First-principles data

Formula  Space group  Case  Theory  Remark  Result  measured
BaAg2O2  I4_1/amd, #141  Ag_i⁰, 30-atom simulation cell  r²SCAN  -  theoretical widest band gap in the vicinity of the Fermi level 1.341 eV; theoretical E_gap (HOMO-LUMO) 0.000 eV  -
TiNbO4  Cmmm  (100) surface, 9.9 Å film  GGA-PBE  doubtful: it includes the strain energy of another functional's geometry  surface energy per unit area 0.75 J/m^2  -
Zn6SSe3Te2  P3m1, #156  V_Zn⁰ (site 5 of 6), 36-atom simulation cell  GGA-PBE  -  average outward displacement of the defect's nearest neighbors 0.098 Å; largest displacement of a host atom 0.190 Å  -
In5AlAs6  Pmm2, #25  -  r²SCAN  -  CBM effective mass 0.03 m_0  -
Hf2Zr2CN3  Imm2, #44  V_Hf⁰ (next to 2 C and 4 N), 32-atom supercell, elemental reference states  GGA-PBEsol  -  E_f 4.85 eV  -
CdO  F-43m  (110) surface, 10.9 Å film  RPBE+D3  -  theoretical VBM–CBM gap 0.53 eV  bulk CdO (Fm-3m): optical gap 2.5 eV (direct)
NaAlO2  Pna2_1, #33  (010) surface plane, 7.1-Å-thick slab  GGA-PBE  -  theoretical lowest direct bandgap 3.037 eV  -
Fe3Ni2  -  (110) film, about 8 Å thick ({321} on the underlying cubic axes)  LDA  -  DOS near EF (about ±0.2 eV) 1.207 states/eV per atom; spin polarization near the Fermi level -52.66 %; largest local magnetic moment (spin contribution) 2.649 μ_B  -
Sr2HfTiO6  I4/m, #87  V_Ti⁰, 40-atom simulation cell  GGA-PBEsol  doubtful  cell spin magnetic moment 4 μ_B; largest local magnetic moment (spin contribution) 0.439 μ_B  -
HfZrTiN3  P3m1, #156  V_N⁰ (next to 3 Hf and 3 Ti), 24-atom supercell, elemental reference states  GGA-PBEsol  -  E_f 3.33 eV  -
Nb2O5  Pbam, #55  -  r²SCAN  -  cell volume per atom 17.2 Å3/atom  Nb2O5 (C2/c): volume 11.91 Å³/atom (diffraction)
Hg4ZnTe5  R3m, #160  (11-20) surface plane, 6.8-Å-thick slab  LDA  -  ionization potential 5.15 eV  -
Ge3Si3N8  R3, #146  Si_Ge⁰, 28-atom supercell, elemental reference states  r²SCAN  -  E_f -2.62 eV  -
Hf2Au  I4/mmm, #139  (110) surface plane, 4.5-Å-thick slab  GGA-PBEsol  -  average nearest-neighbor distance 2.761 Å; film thickness (nucleus to nucleus) 2.086 Å; minimum atomic pair distance r_min 2.761 Å  -
FeCoPtNi  P2/m, #10  -  LDA  doubtful: it includes the strain energy of another functional's geometry  formation energy per atom -0.02 eV per atom  -
WMoCuAl5  Cmmm, #65  N_i⁰, (110) biaxial strain ε = +1.5% (indexed on the ordered crystal's axes), 32 atoms per cell  rev-vdW-DF2  -  DOS near EF (about ±0.4 eV) 0.221 states/eV per atom  -
NiO  Fm-3m, #225  (110) surface plane, 8.6-Å-thick slab  rev-vdW-DF2  doubtful  theoretical VBM–CBM gap 0.00 eV  bulk NiO (rock salt, Fm-3m): band gap 3.7 eV
Cd10Hg2SeSTe10  P1  -  Stillinger-Weber (force field)  -  cell volume per atom 32.5 Å3/atom  -
SnPb2SiGe4  I-4, #82  -  GGA-PBEsol  -  DOS near EF (about ±0.4 eV) 0.118 states/eV per atom; ΔE_mix vs. I-42m SnSi3Ge4 and I-42m SnPb3Ge4 12.07 meV/atom  -
alpha-quartz BeF2  -  V_Be⁰, 27-atom simulation cell  GGA-PBEsol  -  cell spin magnetic moment 2 μ_B; largest local magnetic moment (spin contribution) 0.448 μ_B  -
Sr2InPO6  Fm-3m  (110) surface, 10.9 Å film  HSE06@PBE  -  ionization potential 6.52 eV  -
Y2BiO2  I4/mmm, #139  (100) surface plane, 3.9-Å-thick slab  r²SCAN  -  work function Φ 4.74 eV  -
Al8As3PSb4  R3m, #160  -  GGA-PBEsol  -  D_calc 3.874 g/cm^3; average nearest-neighbor distance 2.492 Å; unit-cell edge length a 8.335 Å; c-axis lattice parameter 20.49 Å; mean separation ⟨d⟩ between arsenic and its 4 closest neighbors 2.509 Å; mean separation ⟨d⟩ between phosphorus and its 4 closest neighbors 2.450 Å  -
Cs4NaLi3Si2O8  P1, #1  -  GGA-PBEsol  doubtful: it includes the strain energy of another functional's geometry  ΔE_mix vs. P-1 Cs2Li2SiO4 and P-1 Cs2Na2SiO4 16.67 meV/atom  -
Ca4HfZr3S12  Pm  -  HSE06@PBE  -  theoretical VBM–CBM gap 1.49 eV  -
Zr2N  P4_2/mnm, #136  (001) surface plane, 6.6-Å-thick slab  LDA  -  DOS near EF (about ±0.2 eV) 0.892 states/eV per atom  -
BaMoAs2O8  C2/m, #12  -  SevenNet-l3i5 (machine-learned potential)  -  elastic-constant Debye temperature TD 320.3 K  -
4H-SnS2  -  nanosheet, layer count 4  PBE+D3(BJ)  -  harmonic mean of the directional hole effective masses 2.014 m_0  -
SrPtZnGa  R3m, #160  (11-20) surface plane, 4.4-Å-thick slab  r2SCAN+SOC  doubtful: it includes the strain energy of another functional's geometry  surface energy per unit area 0.92 J/m^2  -
lautite (CuAsS)  Pnma  -  WC  doubtful: it includes the strain energy of another functional's geometry  formation energy per atom -0.19 eV per atom  formation enthalpy -64.3 kJ/mol (at 298 K, by electromotive force measurements)
β-Sn3N4  P63/m  Ge substituting for N (site 1 of 2), 1 in 16  GGA-PBEsol  -  unit-cell edge length a 9.039 Å; c-axis lattice parameter 3.433 Å; ⟨dNN⟩ (dopant site, 3-fold coordination) 2.386 Å; volumetric strain based on volume per atom 4.729 %  -
Hf2Zr2C3N  R-3m  -  r2SCAN+rVV10  -  theoretical VBM–CBM gap 0.00 eV  -